Q: What does PET-MAD-S 1.6 (machine-learned potential) give for Se (Pmma, no. 51) (remark: doubtful: it relaxed to a cell whose proportions differ from the given one's by over 8%)?
A: The atomic volume is 25 Å^3/atom.
As measured, Se (P21/c) has a volume of 29.81 Å³/atom (299 K, diffraction).

Q: What does DFT (PBE) give for RuNbO4 (Cmmm) (+1.6% uniaxial strain along [100])?
A: The atomic volume is 12 Å^3/atom.

Task: estimate the Stillinger-Weber (force field) result for zinc-blende CdS (-2% (001) biaxial strain).
Answer: atomic volume 24 Å^3/atom
When unstrained CdS (F-43m) is measured, the volume is 24.81 Å³/atom (diffraction).

Task: estimate the PBE+SOC result for Pb3C2Ge (P3m1, no. 156).
Answer: atomic volume 23 Å^3/atom